Ti4PdCu (Cmmm) was studied in revTPSS (remark: doubtful: it includes the strain energy of another functional's geometry), where its formation energy equals -0.3 eV/atom.

Mo2SSe3 (P3m1) (+1.5% biaxial strain in the (0001) plane) was studied in PET-OMat-S+D3(BJ) (machine-learned potential) (remark: without LO-TO splitting), where its highest zone-center phonon equals 430 cm-1.

In experiments on unstrained RuLaBa2O6 (P-1), the ordered moment is 1.96 μB (powder, for Ru, neutron diffraction). Within DFT-r2SCAN, RuLaBa₂O₆ (R-3) (uniaxially strained by +3% along [0001]) is found to have a largest spin moment on one atom of 2.101 μB, an energy relative to the unstrained cell of 3.802 meV/atom and a uniaxial stress, positive in tension of 2.483 GPa.

Ni₂Pd₃ (C2/c) (ferromagnetic) was studied in DFT-r2SCAN, where its density of states within about 0.2 eV of the Fermi level equals 0.886 states/eV per atom, its spin polarisation near the Fermi level equals -73.13 % and its largest spin moment on one atom equals 1.057 μB.

Within MACE-MPA-0 (machine-learned potential), NaSrCoH6 (F-43m) (remark: without LO-TO splitting) is found to have a highest zone-center phonon of 1827 cm-1.

GaFeMnV (F-43m) was studied in rVV10 (remark: without LO-TO splitting), where its highest zone-center phonon equals 273 cm-1.

Within MACE-MPA-0 (machine-learned potential), NiIrFe₄Ge₂ (P-4m2) (remark: doubtful: it relaxed to a cell whose proportions differ from the given one's by over 8%) is found to have a bulk modulus of 187 GPa.

Within PET-MAD-S 1.6 (machine-learned potential), Rb2KNF6 (Fm-3m) is found to have a volume of 16 Å³/atom.